DFT results

| formula | symmetry | case | theory | remark | result | experimental value |
|---|---|---|---|---|---|---|
| SrO | P63/mmc | - | N12 | doubtful | Poisson's ratio (Hill) 0.336; aggregate compressional wave velocity V$_{P}$ 5.106 km/s | SrO (Fm-3m): Poisson's ratio = 0.235 (isotropic average of measured elastic constants); SrO (phase not stated): longitudinal speed of sound = 5.899 km/s (80 K, Hill average of single-crystal elastic constants) |
| Rh$_{7}$Au | Fm$\bar{3}$m, cubic | - | r2SCAN meta-GGA | - | Poisson's ratio (Hill) 0.297; aggregate compressional wave velocity V$_{P}$ 5.626 km/s; polycrystalline transverse sound velocity 3.025 km/s; Debye temperature from elastic constants 415.5 K | - |
| Hf$_{4}$Mn$_{2}$Fe$_{3}$Co$_{3}$ | R$\bar{3}$m, rhombohedral | - | DFT (PBEsol) | - | Poisson's ratio (Hill) 0.294; aggregate compressional wave velocity V$_{P}$ 5.048 km/s; polycrystalline transverse sound velocity 2.728 km/s; Debye temperature from elastic constants 381.9 K | - |
| CuAg7 | Fm-3m | - | DFT (PBEsol) | - | Poisson's ratio (Hill) 0.343; aggregate compressional wave velocity V$_{P}$ 4.119 km/s; polycrystalline transverse sound velocity 2.013 km/s; Debye temperature from elastic constants 266.9 K | - |
| PdP2 | Pa-3 | - | DFT (PBEsol) | - | Poisson's ratio (Hill) 0.255; aggregate compressional wave velocity V$_{P}$ 6.902 km/s; polycrystalline transverse sound velocity 3.958 km/s; Debye temperature from elastic constants 526.4 K | - |
| AuSbAs | P2$_{1}$3, cubic | - | DFT (PBEsol) | - | Poisson's ratio (Hill) 0.361; aggregate compressional wave velocity V$_{P}$ 3.715 km/s; polycrystalline transverse sound velocity 1.734 km/s; Debye temperature from elastic constants 206.7 K | - |
| CS$_{2}$ | P4$_{2}$/mnm, tetragonal | - | rVV10 | doubtful: two programs disagree under rVV10 | Poisson's ratio (Hill) 0.390 | - |
| Ag$_{3}$Cd | Pm$\bar{3}$m, cubic | constrained to the Ag$_{3}$In lattice | DFT (PBEsol) | - | Poisson's ratio (Hill) 0.363; aggregate compressional wave velocity V$_{P}$ 3.611 km/s; polycrystalline transverse sound velocity 1.676 km/s; Debye temperature from elastic constants 215.5 K | - |
| KVCl$_{6}$ | F$\bar{4}$3m, cubic | - | DFT (PBEsol) | - | Poisson's ratio (Hill) 0.355; aggregate compressional wave velocity V$_{P}$ 2.434 km/s; polycrystalline transverse sound velocity 1.154 km/s; Debye temperature from elastic constants 128.2 K | - |
| Mn5C3 | I4/mcm | - | r2SCAN meta-GGA | - | Poisson's ratio (Hill) 0.315; aggregate compressional wave velocity V$_{P}$ 8.478 km/s; polycrystalline transverse sound velocity 4.410 km/s; Debye temperature from elastic constants 731.9 K | - |
| NbRh$_{4}$Al | F$\bar{4}$3m, cubic | - | DFT (PBEsol) | - | Poisson's ratio (Hill) 0.349; aggregate compressional wave velocity V$_{P}$ 5.898 km/s; polycrystalline transverse sound velocity 2.839 km/s; Debye temperature from elastic constants 385.2 K | - |
| Mg$_{5}$TaO$_{6}$ | C2/m, monoclinic | - | DFT (PBEsol) | - | Poisson's ratio (Hill) 0.406; aggregate compressional wave velocity V$_{P}$ 5.830 km/s; polycrystalline transverse sound velocity 2.320 km/s; Debye temperature from elastic constants 365.8 K | - |
| CsH | Fm$\bar{3}$m, cubic | constrained to the RbH lattice | DFT (PBEsol) | - | Poisson's ratio (Hill) 0.275; aggregate compressional wave velocity V$_{P}$ 2.640 km/s; polycrystalline transverse sound velocity 1.471 km/s; Debye temperature from elastic constants 164.6 K | - |
| MnCoGe | I4mm, tetragonal | - | r2SCAN meta-GGA | doubtful: it relaxed to a cell whose proportions differ from the given one's by over 8% | Poisson's ratio (Hill) 0.336; aggregate compressional wave velocity V$_{P}$ 4.580 km/s; polycrystalline transverse sound velocity 2.278 km/s; Debye temperature from elastic constants 322.1 K | - |
| Y$_{4}$NO$_{3}$ | Pm$\bar{3}$m, cubic | - | r2SCAN meta-GGA | - | Poisson's ratio (Hill) 0.237; aggregate compressional wave velocity V$_{P}$ 7.030 km/s; polycrystalline transverse sound velocity 4.126 km/s; Debye temperature from elastic constants 565.4 K | - |
| Ta$_{3}$Ni | Pm$\bar{3}$n, cubic | - | r2SCAN meta-GGA | - | Poisson's ratio (Hill) 0.293; aggregate compressional wave velocity V$_{P}$ 4.782 km/s; polycrystalline transverse sound velocity 2.587 km/s; Debye temperature from elastic constants 339.4 K | - |